Simulation summary

tetragonal Al₂Ti₃Y₃C₂ [P4mm], neutral Ti interstitial (Tiᵢ), calculated in a cell of 30 atoms by DFT (PBE) => density of states within about 0.4 eV of the Fermi level 0.786 states/eV per atom
cubic cobalt (Co) [Fm3̄m] by r2SCAN meta-GGA => density of states within about 0.4 eV of the Fermi level 0.724 states/eV per atom, spin polarisation near the Fermi level -66.37 %, largest spin moment on one atom 1.882 μB [expt.: Co (cubic close-packed (fcc), nanocrystalline, Fm-3m): ordered moment = 1.8 μB (film, 21.6 nm, for Co, 300 K, SQUID magnetometry)]
orthorhombic ordered Mg₀.₂₅Cd₀.₅Zn₀.₂₅O [Pmmm] by DFT (PBE) => density of states within about 0.4 eV of the Fermi level 0.020 states/eV per atom
rhombohedral ordered PdSe₁.₂₅S₀.₇₅ [R3] by r2SCAN meta-GGA (remark: doubtful: the average over energy may be far from the value at the Fermi level itself, and can even change the other way) => density of states within about 0.4 eV of the Fermi level 0.537 states/eV per atom
epsilon-Sn₂Au, Sb on the Sn site (Sb_Sn) (site 1 of 2), 1 out of 16 by r²SCAN+rVV10 => density of states within about 0.4 eV of the Fermi level 0.349 states/eV per atom
GaAlNAs [P3m1] by DFT (PBEsol) => density of states within about 0.4 eV of the Fermi level 0.109 states/eV per atom
hexagonal NiRu₃ [P6̄m2], ε_biaxial = +1%, strain plane (0001) by r2SCAN meta-GGA => density of states within about 0.4 eV of the Fermi level 1.042 states/eV per atom
hexagonal ordered FeSn₀.₅Ge₀.₅ [P6̄m2], Ga on the Sn site (Ga_Sn) (site 3 of 3), 16.7% Ga doping by optB88-vdW => density of states within about 0.4 eV of the Fermi level 0.774 states/eV per atom, spin polarisation near the Fermi level -47.35 %, net spin moment of the cell 17.57 μB, largest spin moment on one atom 1.557 μB
alpha-calcium by DFT (PBE) => density of states within about 0.4 eV of the Fermi level 1.175 states/eV per atom, Drude plasma energy (mean over directions) 4.225 eV, resistivity times mean free path, ρλ (mean over directions) 12.12 10⁻¹⁶ Ω m²
rhombohedral SnPbMg₂Li₄ [R3̄m], neutral Li-on-Sn antisite defect (Li_Sn), calculated in a cell of 32 atoms by MS2 => density of states within about 0.4 eV of the Fermi level 0.268 states/eV per atom
Au3Ag3Sn2 [Amm2] by DFT (PBEsol) (remark: doubtful) => density of states within about 0.4 eV of the Fermi level 0.310 states/eV per atom
rhombohedral AlZn [R3̄m], neutral missing Al atom (V_Al), calculated in a cell of 50 atoms by optB86b-vdW (remark: doubtful: the k-mesh, or the interpolation on it, may be too coarse) => density of states within about 0.4 eV of the Fermi level 0.348 states/eV per atom
orthorhombic Nb₂RuVO₈ [Immm] by DFT (PBEsol) (remark: doubtful) => density of states within about 0.4 eV of the Fermi level 0.507 states/eV per atom, spin polarisation near the Fermi level 58.79 %, largest spin moment on one atom 1.146 μB, energy of mixing from RuNbO4 and VNbO4 in the Cmmm structure -8.614 meV/atom
tetragonal CoNb₄Si [P4/mcc] by r2SCAN meta-GGA => density of states within about 0.4 eV of the Fermi level 0.830 states/eV per atom
cubic FePbGeTaO₆ [F4̄3m] by RPBE => density of states within about 0.4 eV of the Fermi level 0.182 states/eV per atom, spin polarisation near the Fermi level -5.39 %, largest spin moment on one atom 3.949 μB
monoclinic ordered W₀.₅Mo₀.₅Se₀.₇₅Te₁.₂₅ [Pm], Sb on the Te site (Sb_Te) (site 3 of 5), 10% Sb doping by PBE+D3(BJ) => density of states within about 0.4 eV of the Fermi level 0.351 states/eV per atom
rhombohedral ordered Sc₀.₅In₀.₅ZrN₂ [R3m], neutral missing Zr atom (V_Zr) (site 2 of 2), calculated in a cell of 32 atoms by DFT-LDA => density of states within about 0.4 eV of the Fermi level 0.131 states/eV per atom
orthorhombic Ni₃CoFe₂B₆ [Amm2], Pd on the Ni site (Pd_Ni) (site 2 of 2), 1 out of 6 by r2SCAN meta-GGA => density of states within about 0.4 eV of the Fermi level 0.307 states/eV per atom, spin polarisation near the Fermi level -4.18 %, net spin moment of the cell 7.593 μB, largest spin moment on one atom 1.667 μB
InZr₂C MAX phase, neutral Zr interstitial (Zrᵢ), calculated in a cell of 32 atoms by DFT (PBE) => density of states within about 0.4 eV of the Fermi level 0.418 states/eV per atom
monoclinic PbSnGe₂ [Pm] by DFT-LDA => density of states within about 0.4 eV of the Fermi level 0.152 states/eV per atom, highest zone-centre vibration of the computed cell 250.6 cm⁻¹
cubic NbSrKPO₆ [F4̄3m], Sc on the Nb site (Sc_Nb), 1 out of 4 by r2SCAN meta-GGA => density of states within about 0.4 eV of the Fermi level 0.260 states/eV per atom
cubic In₂AgNa₃ [Fd3̄m], neutral Na-on-In antisite defect (Na_In), calculated in a cell of 24 atoms by DFT-LDA => density of states within about 0.4 eV of the Fermi level 0.355 states/eV per atom
monoclinic Cu₂AuAsSeS₃ [Cm] by DFT (PBE) => density of states within about 0.4 eV of the Fermi level 0.511 states/eV per atom, energy of mixing from AuCu2AsS4 and AuCu2AsSe4 in the P-42m structure 1.778 meV/atom
LiZn3 [P63/mmc], Ag substituting for Zn, 16.7% Ag by r2SCAN meta-GGA => density of states within about 0.4 eV of the Fermi level 0.257 states/eV per atom